DFT results

* Pb2CoCdO4 (P4/mmm, #123): r2SCAN meta-GGA net magnetization 0.25 μB/atom
* MnPt2Ni9 (Cmmm, #65): DFT (PBE) net magnetization 0.82 μB/atom
* cobalt chromate (Cmcm, #63), biaxial ε∥ = +1.6%, (010) plane: DFT (PBE) net magnetization 0.50 μB/atom
* SrTi2HfO6 (R32, #155): DFT-LDA net magnetization 0.09 μB/atom
* TaVO4 (Cmmm), on the lattice of TaNbO4: r²SCAN+rVV10 net magnetization 0.33 μB/atom
* Fe6GaSn (P4/mmm, #123): r2SCAN meta-GGA net magnetization 1.84 μB/atom
* Rb2K2Ni2O5 (P21/c, #14): r2SCAN meta-GGA net magnetization 0.00 μB/atom
* Na2Li3Fe5O10 (P-1, #2): PBE+U net magnetization 0.25 μB/atom
* W3FeB8 (P3m1, #156): DFT-LDA net magnetization 0.10 μB/atom
* NdYAu2Bi4 (P4mm, #99): DFT (PBEsol) net magnetization 0.42 μB/atom
* Co3Mn4O6F6 (I-43m, #217): r2SCAN meta-GGA net magnetization 0.37 μB/atom
* TiVO4 (I-4m2, #119): DFT (PBE) net magnetization 0.17 μB/atom
* MgMn2S4 (Fd-3m, #227): r²SCAN+rVV10 net magnetization 0.74 μB/atom
* Rb2OsCl3Br3 (Fmm2, #42), cell parameters taken from K2OsCl3Br3: r2SCAN meta-GGA net magnetization 0.22 μB/atom
* MnWSb2 (P-3m1), on the lattice of VWSb2: LAK net magnetization 0.40 μB/atom
* MnCoSe (F-43m), on the lattice of MnCoTe: DFT (PBE) net magnetization 1.32 μB/atom
* CdNi2O4 (Fd-3m, #227): DFT (PBEsol) net magnetization 0.28 μB/atom
* inverse Heusler Mn2CoGe, -0.5% [001] uniaxial strain: SCAN (remark: doubtful) net magnetization 0.75 μB/atom; vs experiment: unstrained Mn2CoGe (F-43m): saturation moment per atom 0.7475 μB (polycrystal, 5 K, SQUID)
* FeNi2 (I4/mmm, #139): DFT (PBE) net magnetization 1.27 μB/atom; vs experiment: FeNi2 (alloy, Fm-3m): saturation moment per atom 1.444 μB (2 K, SQUID)
* CrMoS6 (P4/mmm, #123), under an applied pressure of 4 GPa: DFT (PBEsol) net magnetization 0.09 μB/atom
* Co2Si (Fm-3m): DFT (PBE) net magnetization 0.16 μB/atom
* Co2PtAl (Pmmm, #47), biaxial ε∥ = +1.6%, (100) plane: DFT (PBE) net magnetization 0.66 μB/atom
* PtNi2 (I4/mmm, #139), cell parameters taken from PtCu2: TPSS net magnetization 0.57 μB/atom
* TaVSe5 (Pm, #6), under an applied pressure of 4 GPa: DFT (PBE) net magnetization 0.06 μB/atom